Calculated properties

r²SCAN gives Mg3CdZn4O8 [Pm, No. 6] a cell volume per atom of 12.3 Å3/atom. MEAM (force field) gives SiC3 [R3m, No. 160] (under biaxial strain of +1.5% in the (0001) plane) a cell volume per atom of 7.4 Å3/atom. GGA-PBE predicts that C15 NbCo2 has a cell volume per atom of 12.6 Å3/atom. Measurements on it find a volume of 12.95 Å³/atom (diffraction). DFT-LDA predicts that MnCo3 [Pm-3m, No. 221] (remark: doubtful) has a cell volume per atom of 9.6 Å3/atom. GGA-PBEsol predicts that LaRu4P12 [Im-3] has a cell volume per atom of 15.2 Å3/atom. SevenNet-l3i5 (machine-learned potential) gives calcite-type GaBO3 [R-3c] a cell volume per atom of 8.9 Å3/atom. Experiment gives it a volume of 8.53 Å³/atom (100 K, diffraction). PET-MAD-S 1.6 (machine-learned potential) gives SiGe [P2/c, No. 13] a cell volume per atom of 16.9 Å3/atom. GGA-PBE gives ZrMoN2 [P-3m1, No. 164] (under biaxial strain of +3% in the (11-20) plane) a cell volume per atom of 11.6 Å3/atom. PET-OMAD-S (machine-learned potential) gives La5Sb3 [P63/mcm, No. 193] a cell volume per atom of 31.8 Å3/atom. GGA-PBEsol gives Si2GeSn [R3m, No. 160] (+2.4% strain applied along the [1-100] axis) a cell volume per atom of 24.5 Å3/atom. GGA-PBE gives AlTaO4 [P-4m2] a cell volume per atom of 10.1 Å3/atom. In the lab, AlTaO4 (C2/m) shows a volume of 11.73 Å³/atom (diffraction). MEAM (force field) gives CoPd [R-3m, No. 166] a cell volume per atom of 13.2 Å3/atom.